DFT results

[PBE0] zinc-blende InP (space group F-43m): theoretical energy gap = 2.25 eV [lab value: band gap 1.42 eV (zincblende)]